Task: estimate the r2SCAN meta-GGA result for MnVO3 in P1.
Answer: calculated least direct gap 0.44 eV

Task: estimate the r2SCAN meta-GGA result for CaBr2F8 in P4/mcc.
Answer: formation energy -1.8 eV/atom

Q: What does r²SCAN+U give for NbV2O6 in Pc?
A: The density is 5.02 g/cm³ and the energy above competing phases is 4 meV/atom.

Task: estimate the r²SCAN+rVV10 result for TlCu4Br5 in P3m1.
Answer: volume 24 Å³/atom

Task: estimate the r2SCAN meta-GGA result for BaMn2GeAs in I4mm.
Answer: calculated band gap 0.0 eV

Q: What does r2SCAN meta-GGA give for Li4Mn3O8 in F222?
A: The volume is 9 Å³/atom.

Q: What does r²SCAN+rVV10 give for TlAgMn2Te4 in I-4?
A: The magnetic moment is 0.0 μB/atom.

Q: What does r²SCAN0 give for KYCl4 in P2/c?
A: The calculated least direct gap is 7.59 eV, the density is 2.32 g/cm³ and the energy above competing phases is 21 meV/atom.

Task: estimate the HSE06 hybrid DFT result for Na2LiPS4 in P-42m.
Answer: volume 35 Å³/atom

Q: What does r²SCAN+rVV10 give for zinc-blende aluminium arsenide in F-43m?
A: The volume is 23 Å³/atom.
In the lab, it shows a volume of 22.67 Å³/atom (diffraction).

Q: What does r2SCAN meta-GGA give for LuMgGa in P-62m?
A: The formation energy is -0.5 eV/atom.

Task: estimate the r²SCAN+rVV10 result for Na5V3O8 in P1.
Answer: largest atomic moment 1.32 μB and magnetisation 0.28 T

Q: What does r²SCAN+U give for Li3CrO4 in P-43m?
A: The formation energy is -1.9 eV/atom.

Q: What does r2SCAN meta-GGA give for Mg2AlSi2N5 in P1?
A: The magnetic moment is 0.0 μB/atom.

Task: estimate the HSEsol result for Cs2PbI2Cl2 in I4/mmm.
Answer: formation energy -1.5 eV/atom

Q: What does HSE06 hybrid DFT give for Er3Cu3Sb4 in I-43d (remark: 4f levels left out)?
A: The calculated least direct gap is 0.71 eV.

Task: estimate the HSEsol result for CuCdBS3 in P21.
Answer: calculated least direct gap 2.99 eV and density 4.65 g/cm³

Task: estimate the HSE06 hybrid DFT result for SnTe in R3m.
Answer: calculated least direct gap 0.49 eV
Experiment gives SnTe (Fm-3m) a band gap of 0.3 eV (0 K).

Q: What does PET-OMat, harmonic, on a structure that the potential relaxed and DFT didn't give for Ba3CoO3I2 in P-6m2?
A: The lowest optical phonon at Γ (negative if imaginary) by a learned potential is 31 cm⁻¹, the highest phonon at Γ without the LO shift by a learned potential is 437 cm⁻¹, the lowest phonon among the waves that double the cell (negative if imaginary) by a learned potential is 16 cm⁻¹, the most imaginary phonon (negative, or 0 if there is none) by a learned potential is 0 cm⁻¹, the top of the phonon spectrum by a learned potential is 450 cm⁻¹ and the mean phonon frequency by a learned potential is 168 cm⁻¹.

Task: estimate the r2SCAN meta-GGA result for caesium dicyanamide in Imm2.
Answer: formation energy -0.1 eV/atom

Task: estimate the DFT (PBE) result for Cs2PtCr2S4 in Fmmm.
Answer: volume 28 Å³/atom

Q: What does r²SCAN+rVV10 give for K2LiInSb2 in Ibam?
A: The volume is 31 Å³/atom.

Task: estimate the r2SCAN meta-GGA result for Pt4Cu5Al in P4/m.
Answer: formation energy -0.4 eV/atom

Q: What does r²SCAN+rVV10 give for Li2CoBr2Cl2 in Imma?
A: The calculated band gap is 1.6 eV.

Q: What does r²SCAN+U+rVV10 give for Cs3Mo2Br9 in R3m?
A: The volume is 33 Å³/atom.
As measured, Cs3Mo2Br9 (P63/mmc) has a volume of 33.06 Å³/atom (diffraction).

Q: What does r2SCAN meta-GGA give for Sr2Pd in P-62m?
A: The density is 4.80 g/cm³, the cohesive energy is 2.96 eV/atom and the states at Fermi level is 0.29 per eV per atom.

Q: What does r²SCAN+rVV10 give for Ac6RuI10 in P-1?
A: The magnetic moment is 0.0 μB/atom.

Task: estimate the DFT (PBE) result for BeV2O4 in Fd-3m.
Answer: largest atomic moment 1.07 μB, magnetisation 0.00 T, size of the spin polarisation at Fermi level 0.0 % and lead of parallel spins over the best other order -61 meV per magnetic atom

Task: estimate the r²SCAN+rVV10 result for RbNaCu2O4 in P21/m.
Answer: density 3.99 g/cm³, energy above competing phases 22 meV/atom and cohesive energy 3.85 eV/atom

Task: estimate the r2SCAN meta-GGA result for CsFeGeO4 in C2.
Answer: density 4.23 g/cm³, energy above competing phases -18 meV/atom and cohesive energy 4.80 eV/atom

Task: estimate the r²SCAN+U result for Na2Mn2O(AsO4)2 in Cm.
Answer: magnetic moment 0.0 μB/atom

Task: estimate the r²SCAN+rVV10 result for Hf4TaNb3O18 in P1 (spin-paired calculation).
Answer: volume 10 Å³/atom